Calculated properties

Within HSE06, SrMgTi2SnO8 (Cm) (remark: without LO-TO splitting) is found to have a maximum zone-center phonon frequency (no LO-TO splitting) of 711 cm-1.
Mg3S2Se (R3m) was studied in r²SCAN, where its enthalpy of formation equals -1.6 eV per atom.
Ge3S2Se4 (P3m1) was studied in rVV10 (remark: without LO-TO splitting), where its maximum zone-center phonon frequency (no LO-TO splitting) equals 325 cm-1.
Within SG4, WPtCd (P4/nmm) ((001) in-plane biaxial strain of +3%) is found to have a calculated bandgap energy of 0.0 eV.
Within HSE06, ordered SnS0.4Se0.6 (I4/mmm) (in the unit cell of Pb5S2Se3) (remark: doubtful: the cells may differ in a second way, such as a distortion that only some of them made, so their differences needn't come from the stated change) is found to have a calculated minimum direct band gap of 0.282 eV.
Within SG4, Li2BeSiTe4 (I-4) (at 6 GPa) is found to have a mean electronic dielectric constant ε_∞ of 7.732 and an orientationally averaged refractive index in the long-wavelength limit of 2.781.
Within optB86b-vdW, Ca2PSb2 (Immm) is found to have a N(E) within ~0.2 eV of E_F of 0.264 states/eV per atom.
ordered Cs0.5K0.5NaS (P4mm) was studied in HSE06+BSE, where its real part of the complex refractive index at 589 nm with excitonic effects equals 2.237.
SrGaN (P4/nmm) (-3% uniaxial strain along [100], other dimensions held) was studied in HSE06, where its frequency of the lowest Γ-point optical mode (negative values denote imaginary frequencies) equals 60.96 cm-1.
Within optB86b-vdW, Sc4AsS4 (I4/m) is found to have an enthalpy of formation of -1.9 eV per atom.
TiIrGe (P-6m2) was studied in LDA, where its average volume per atom equals 15 A^3/atom.
Within r²SCAN, ordered Ga0.75Al0.25Sb0.25As0.75 (Pm) is found to have a harmonic mean of the directional hole effective masses of 0.150 m_e, a highest Γ-point phonon frequency of the simulation cell of 339.2 cm-1 and an energy relative to the composition-weighted average of Ga3AlAs4 and Ga3AlSb4 in their Pm forms of 16.50 meV per atom.
Zr2AuAg (Pmm2) (on the lattice of Zr2AuZn) was studied in HSE12s+SOC, where its N(E) within ~0.2 eV of E_F equals 0.878 states/eV per atom and its mean Fermi velocity ⟨v_F⟩ equals 3.565 10⁵ m/s.
Rb2HfBr6 (Fm-3m) was studied in PBEsol (remark: doubtful), where its harmonic mean of the directional hole effective masses equals 1.114 m_e.
Within evGW@r2SCAN, vacancy-ordered double perovskite Cs2GeCl6 is found to have a calculated minimum direct band gap of 6.175 eV.
Within r2SCAN+SOC, ordered Cd0.5Hg0.5S0.25Te0.75 (P3m1) is found to have an average volume per atom of 33 A^3/atom.
ordered Sc0.25Ga0.5Al0.25N (P2/m) was studied in AM05 (remark: doubtful: it includes the strain energy of another functional's geometry), where its enthalpy of formation equals -1.0 eV per atom.
Within N12, Zr2Ga (I4/mmm) is found to have an average volume per atom of 20 A^3/atom. As measured, Zr2Ga (I4/mcm) has a volume of 20.39 Å³/atom (diffraction).
Within GFN1-xTB (tight binding), Si3Ge2Sn (I-4m2) (remark: without LO-TO splitting) is found to have a maximum zone-center phonon frequency (no LO-TO splitting) of 418 cm-1.
TlRhF6 (R-3) was studied in HSE06 (remark: doubtful), where its harmonic mean of the directional hole effective masses equals 4.381 m_e.
AgIn4Sb (C2/m) was studied in optB86b-vdW (remark: doubtful: it includes the strain energy of another functional's geometry), where its enthalpy of formation equals 0.1 eV per atom.
B3N2P (I-4m2) was studied in GFN1-xTB (tight binding), where its calculated minimum direct band gap equals 3.949 eV.
Within HSE06, Sn5C3 (R3m) is found to have an average volume per atom of 20 A^3/atom.
MoVB4 (P6/mmm) was studied in PET-MAD-S 1.6 (machine-learned potential), where its bulk modulus B equals 219 GPa.